[DFT-PBEsol] V2CuC [R-3m, rhombohedral], in the V2RhC lattice: density of states within about 0.2 eV of the Fermi energy = 0.726 states/eV per atom, average electron speed at the Fermi level = 2.869 10⁵ m/s, isotropically averaged Drude plasma energy = 4.101 eV, ħω_p,ab = 4.153 eV, Drude plasma energy ħω_p along the c axis = 3.996 eV, ρ_0λ averaged over transport directions = 10.02 10⁻¹⁶ Ω m²
[DFT (r2SCAN)] FeNiF6 [R-3] (remark: doubtful: two programs disagree under PBEsol): cell length a = 4.916 Å
[r2SCAN+D3(BJ)] Cd2Zn3Al [R-3m, rhombohedral], in the Mg2Zn3Al lattice: density of states within about 0.2 eV of the Fermi energy = 0.319 states/eV per atom
[HSE12s] LaLiSTe [R-3m]: volume = 27.7 Å3/atom
[hybrid DFT (HSE06)] KNaAg2C4N4 [P2/m, monoclinic], at 8 GPa: theoretical minimum direct band gap = 3.645 eV
[DFT (r2SCAN)] Pt3Ag2Cu [P-3m1], +2% uniaxial strain along [11-20]: mean lateral strain ε_lat = -0.639 %
[PET-OMAD-S (machine-learned potential)] monoclinic AlNbO4 [C2/m] (remark: without LO-TO splitting): highest-frequency Γ mode without LO–TO splitting = 913 cm^-1
[hybrid DFT (HSE06)] MgCdSi2Sb2As2 [C2, monoclinic]: heat of formation = -0.16 eV atom⁻¹
[DFT (r2SCAN)] Ag2ZnGeS3Te [Cm], on the lattice of Ag2ZnSnS3Te: average nearest-neighbor distance ⟨d_NN⟩ = 2.410 Å, mean Ge-site bond distance (CN = 4) = 2.366 Å
[DFT (r2SCAN)] TiPtAuCu [I-4m2, tetragonal] (remark: doubtful: the average over energy may be far from the value at the Fermi level itself, and can even change the other way): density of states within about 0.2 eV of the Fermi energy = 0.700 states/eV per atom, average electron speed at the Fermi level = 1.708 10⁵ m/s
[vdW-DF-cx] RhSn2 [Fm-3m, cubic]: density of states within about 0.2 eV of the Fermi energy = 0.393 states/eV per atom, average electron speed at the Fermi level = 8.345 10⁵ m/s
[DFT (r2SCAN)] LuTaO4 [C2/m] (remark: doubtful: two programs disagree under PBEsol): hole effective mass (harmonic mean over directions) = 5.753 m_e
[TPSS] CaLaPdAg [Amm2] (remark: doubtful: it includes the strain energy of another functional's geometry): heat of formation = -0.46 eV atom⁻¹
[r2SCAN+D3(BJ)] TiSn3S3Se5 [P3m1, trigonal]: elastic stiffness constant C13 = 11.14 GPa, elastic stiffness constant C33 = 30.83 GPa, elastic stiffness constant C44 = 9.08 GPa, ν_VRH = 0.241
[vdW-DF-cx] SrCa3SiGeO8 [C2, monoclinic] (remark: doubtful: it includes the strain energy of another functional's geometry): ΔH_mix relative to Sr4SiGeO8 (F222) and Ca4SiGeO8 (F222) = 3.400 meV per atom
[AFQMC] MgTe [Fm-3m, cubic]: volume = 26.0 Å3/atom; vs observed: MgTe (P63mc): volume = 33.00 Å³/atom (diffraction)